{"formula": "CdS", "sg": "P63/mmc, No. 194", "experiment": "CdS (greenockite, P63mc): band gap = 2.4 eV", "xc": "HSE06@PBE", "calculated band-gap energy [eV]": 1.4}
{"formula": "bcc Hf", "xc": "PET-OMAD-S (machine-learned potential)", "remark": "doubtful: the cell is unstable against strain in DFT", "single-crystal elastic constant C11 [GPa]": 36.89, "single-crystal elastic constant C12 [GPa]": 112.8, "single-crystal elastic constant C44 [GPa]": 39.61}
{"formula": "BaPb2Sn3O9", "sg": "P4/mmm, No. 123", "case": "uniaxial strain ∥ [110]: +4.5%", "xc": "DFT-PBEsol", "volume per atom [Å3/atom]": 14}
{"formula": "Sc2YInO6", "sg": "R3, No. 146", "case": "+1.5% biaxial (0001) strain at constant perpendicular cell length", "xc": "GLLB-SC", "remark": "doubtful", "mh* (harmonic average over directions) [m_0]": 3.719}
{"formula": "rutile TaO2", "sg": "P42/mnm", "case": "+0.75% shear strain between [001] and [100]", "xc": "DFT-PBEsol", "electronic DOS in a window of about ±0.2 eV centered on the Fermi energy [states/eV per atom]": 0.396, "strain energy Es [meV atom⁻¹]": 0.211, "shearing stress [GPa]": 0.772}
{"formula": "HfSnS4", "case": "sheet", "xc": "DFT-HSE06", "VBM depth below vacuum [eV]": 7.2}
{"formula": "Nb4TiN5", "sg": "I4/mmm, No. 139", "case": "+1% isotropic strain within the (100) plane", "xc": "SevenNet-l3i5 (machine-learned potential)", "volume per atom [Å3/atom]": 11}
{"formula": "TaSi3C2Ge2", "sg": "P3m1, No. 156", "case": "external pressure of 12 GPa", "xc": "DFT-PBE", "lattice parameter a [Å]": 2.945, "cell parameter along the c axis [Å]": 14.74, "ρ [g cm⁻³]": 6.516, "mean distance to the closest neighbouring atom [Å]": 2.098, "mean first-shell distance ⟨R⟩ for the Ta site [Å]": 2.084}
{"formula": "Ca2SbCl", "sg": "P3m1, No. 156", "xc": "GW (G₀W₀@PBEsol)", "calculated minimum direct energy gap [eV]": 2.036}
{"formula": "half-Heusler ScAuSn", "sg": "F-43m", "experiment": "volume = 22.04 Å³/atom (diffraction)", "xc": "DFT-r2SCAN", "volume per atom [Å3/atom]": 23}
{"formula": "PbSiGe2", "sg": "P-4m2, No. 115", "xc": "DFT-PBEsol", "lowest zone-center optical phonon frequency (negative if imaginary) [cm⁻¹]": 48.52}
{"formula": "GaInSb2", "sg": "C2/m, No. 12", "xc": "DFT-PBEsol", "electronic DOS in a window of about ±0.2 eV centered on the Fermi energy [states/eV per atom]": 0.419, "mean Fermi velocity ⟨vF⟩ [10⁵ m/s]": 9.543}
{"formula": "MnFeNi2", "sg": "Pmmm", "xc": "MEAM (force field)", "volume per atom [Å3/atom]": 12}
{"formula": "wurtzite ZnTe", "sg": "P63mc, No. 186", "experiment": "volume = 27.59 Å³/atom (diffraction)", "xc": "Stillinger-Weber (force field)", "volume per atom [Å3/atom]": 28}
{"formula": "Sr2TiSnO6", "sg": "P4/mmm, No. 123", "xc": "DFT-PBE", "volume per atom [Å3/atom]": 13}
{"formula": "Hf2CrN3", "sg": "P-6m2, No. 187", "case": "external pressure of 4 GPa", "xc": "DFT (LDA)", "electronic DOS in a window of about ±0.2 eV centered on the Fermi energy [states/eV per atom]": 0.458}
{"formula": "WMo2SnTe8", "sg": "Pm", "case": "at 4 GPa", "xc": "rev-vdW-DF2", "volume per atom [Å3/atom]": 25}
{"formula": "hieratite (K2SiF6)", "case": "uniaxial strain ∥ [001]: -1.6%", "experiment": "unstrained K2SiF6 (Fm-3m): volume = 14.95 Å³/atom (298 K, diffraction)", "xc": "PBE+D3", "volume per atom [Å3/atom]": 15}
{"formula": "Sr2RuZrO6", "sg": "P4/mmm, No. 123", "case": "external pressure of 8 GPa", "xc": "LAK", "volume per atom [Å3/atom]": 13}
{"formula": "beta-quartz GeO2", "sg": "P6222, No. 180", "experiment": "GeO2 (P42/mnm): volume = 9.22 Å³/atom (diffraction)", "xc": "DFT-r2SCAN", "volume per atom [Å3/atom]": 16}
{"formula": "RuCo2PtSi8", "sg": "P2/m, No. 10", "xc": "DFT-PBEsol", "formation energy from the elements [eV atom⁻¹]": -0.5}
{"formula": "WTi3Si4", "sg": "Pmm2, No. 25", "case": "+1% isotropic strain within the (010) plane", "xc": "DFT-PBEsol", "longest Si bond length in the first coordination shell [Å]": 3.001, "strain perpendicular to the (010) plane [%]": -0.732}
{"formula": "Zr3MoSi4", "sg": "Pm, No. 6", "case": "using the Ti3MoSi4 cell parameters", "xc": "DFT-PBE", "mean distance to the closest neighbouring atom [Å]": 2.466, "average of the 7 shortest interatomic distances from the Zr site [Å]": 2.632}
{"formula": "PbZnSSe", "sg": "P3m1, No. 156", "case": "+1.5% strain along [1-100], no Poisson relaxation", "xc": "PBE+D3(BJ)", "remark": "doubtful: the gap is so narrow that the bands may be inverted", "mh* (harmonic average over directions) [m_0]": 0.292}
{"formula": "Be2Cd2Se3Te", "sg": "P3m1", "xc": "DFT-PBEsol", "remark": "doubtful", "low-frequency dielectric constant": 10}
{"formula": "BaNiF4", "sg": "Cmc21, No. 36", "case": "uniaxial strain ∥ [100]: +1.5%", "xc": "DFT-PBEsol", "net spin moment [μB/atom]": 0.3}
{"formula": "SnCd7S2Se6", "sg": "P4mm, No. 99", "xc": "DFT (LDA)", "calculated band-gap energy [eV]": 0.0}
{"formula": "cubic double perovskite Ba2CaOsO6", "case": "external pressure of 12 GPa", "xc": "HSEsol", "maximum local spin moment [μ_B]": 1.447}
{"formula": "TiMo", "sg": "C2/m, No. 12", "case": "+2.25% strain along [001], no Poisson relaxation", "xc": "PET-OMat-S (machine-learned potential)", "strain energy Es [meV atom⁻¹]": 4.831, "applied uniaxial stress (σ > 0 for tension) [GPa]": 4.182}
{"formula": "La2FeAlO6", "sg": "R-3, No. 148", "case": "uniaxial strain ∥ [0001]: -4.5%", "xc": "TPSS", "electronic DOS in a window of about ±0.2 eV centered on the Fermi energy [states/eV per atom]": 0.469, "degree of spin polarisation around EF [%]": -100, "maximum local spin moment [μ_B]": 0.866}
{"formula": "Al2SbAs", "sg": "P-4m2, No. 115", "case": "using the Ga2SbAs cell parameters", "xc": "DFT-r2SCAN", "calculated band-gap energy [eV]": 1.1}
{"formula": "Al4PSb3", "sg": "Pmm2, No. 25", "case": "-1% isotropic strain within the (001) plane", "xc": "DFT-PBEsol", "longest Sb bond length in the first coordination shell [Å]": 2.682, "strain perpendicular to the (001) plane [%]": 1.019}